{"formula": "orthorhombic CoNiSi", "sg": "Pnma", "xc": "r²SCAN", "lattice constant a [Å]": 4.924, "lattice constant b [Å]": 3.648, "lattice constant c [Å]": 6.991, "density [g/cm³]": 7.706, "mean distance to the nearest neighbour [Å]": 2.285, "mean distance from Co to its 13 nearest neighbours [Å]": 2.511, "experimental value": "a = 4.964 Å (powder, Guinier X-ray diffraction, on the paper's own axes)"}
{"formula": "Ba3Ag8", "sg": "Immm", "xc": "r²SCAN", "lattice constant a [Å]": 4.528, "lattice constant b [Å]": 4.743, "lattice constant c [Å]": 28.44}
{"formula": "Hf5Se9Te", "sg": "P3m1", "case": "Sb substituting for Se (site 1 of 9), 1 in 27", "xc": "r2SCAN+D3(BJ)", "lattice constant a [Å]": 3.770, "lattice constant c [Å]": 31.43, "mean distance from the doped site to its 3 nearest neighbours [Å]": 2.884, "change in volume per atom [%]": 0.163}
{"formula": "tetragonal FeIr4Co3", "sg": "I4/mmm", "xc": "r²SCAN", "lattice constant a [Å]": 3.803, "lattice constant c [Å]": 14.19}
{"formula": "triclinic Ag3As2O8", "sg": "P-1", "xc": "r²SCAN", "lattice constant a [Å]": 4.998, "lattice constant b [Å]": 5.949, "lattice constant c [Å]": 6.820}
{"formula": "rhombohedral Sc3ZrCo8", "sg": "R3m", "xc": "r²SCAN", "lattice constant a [Å]": 4.804, "lattice constant c [Å]": 23.52}
{"formula": "tetragonal Pd5AgZn4", "sg": "P4/mmm", "xc": "r²SCAN", "lattice constant a [Å]": 2.914, "lattice constant c [Å]": 16.89}
{"formula": "cubic Sc2CrH6", "sg": "Fm-3m", "case": "Mn_Cr defect, substitution level 1/4", "xc": "r²SCAN", "lattice constant a [Å]": 6.527, "mean distance from the doped site to its 6 nearest neighbours [Å]": 1.618, "change in volume per atom [%]": -0.567}
{"formula": "FrK2As", "sg": "Fm-3m", "xc": "r²SCAN", "lattice constant a [Å]": 8.375}
{"formula": "tetragonal Mg4FeRh5", "sg": "P4/mmm", "case": "Pt_Rh defect (site 2 of 3), 10% Pt substitution", "xc": "GGA-PBEsol", "lattice constant a [Å]": 3.058, "lattice constant c [Å]": 15.35, "mean distance from the doped site to its 14 nearest neighbours [Å]": 2.821, "change in volume per atom [%]": 0.500}
{"formula": "Cd3ZnO4", "sg": "Cmmm", "xc": "GGA-PBEsol", "lattice constant a [Å]": 6.525, "lattice constant b [Å]": 9.182, "lattice constant c [Å]": 3.280, "density [g/cm³]": 7.887, "mean distance to the nearest neighbour [Å]": 2.216, "mean distance from Cd to its 6 nearest neighbours [Å]": 2.342}
{"formula": "tetragonal TiTa2NbC4", "sg": "P4/mmm", "xc": "r²SCAN", "lattice constant a [Å]": 3.142, "lattice constant c [Å]": 8.854}